compound & symmetry & theory & formation energy [eV per atom] & measured \\
\hline
chalcopyrite-type zinc tin diphosphide & - & vdW-DF3-opt2 & -0.19 & formation enthalpy -86.6 kJ/mol \\
magnesite (magnesium carbonate) & No. 167 & HSE06 & -2.12 & formation enthalpy -1095.8 kJ/mol (magnesite, 298.15 K) \\
LuAu2 & I4/mmm & r2SCANh & -0.92 & - \\
A15 PbNb$_{3}$ & No. 223 & r2SCAN & 0.03 & formation enthalpy -41.6 kJ/mol (high-temperature direct synthesis calorimetry) \\